First-principles data

formula	space group	case	theory	theoretical band gap [eV]	experiment
Ra2SrCd6As6	P-31m	-	TASK	1.15	-
Hg3BeS4	Amm2, orthorhombic	-	hybrid DFT (HSE06)	1.17	-
Al2Cu4Ru	I4mm, tetragonal	-	DFT (r2SCAN)	0.00	-
Pt2Cu	-	(001) film, about 11 Å thick, with Al for the outermost Pt	DFT-PBEsol	0.00	-
Bi3In3TeSe5	Cm, monoclinic	-	hybrid DFT (HSE06)	1.01	-
Cu2Ni3Co(0001) slab	P-3m1, trigonal	d_slab = 18.2 Å	hybrid DFT (HSE06)	0.00	-
Ga8S8Te3Se	Pmm2, orthorhombic	-	PBEsol+D3(BJ)	1.99	-
Hg2CdMgS4	P-4m2, tetragonal	-	vdW-DF2	0.30	-
ZrSnO4	I41/a	-	HSE12	5.60	-
CdI2-type cobalt bromide	-	two-dimensional (2D) nanosheet, layer count 4	HSE12	4.23	CoBr2 (P-3m1): band gap 3.0 eV (film, 1 layer, scanning tunnelling spectroscopy)
BiSrO3	R-3, rhombohedral	-	hybrid DFT (HSE06)	1.45	-
CuAu2(001) slab	I4/mmm, tetragonal	d_slab = 22.9 Å	HSEsol+SOC	0.00	-
Sn4VSe10	C2/m, monoclinic	two-dimensional (2D) nanosheet, 1 monolayer	HSE03	0.00	-
BaCdS2O8	P-1	-	DD-RSH-CAM	9.00	-
MoNiAs	P-62m	(10-10) surface, 15.5 Å film	hybrid DFT (HSE06)	0.00	-
PtCaP(11-20) slab	P-6m2, hexagonal	d_slab = 10.0 Å	v2-sregTM	0.00	-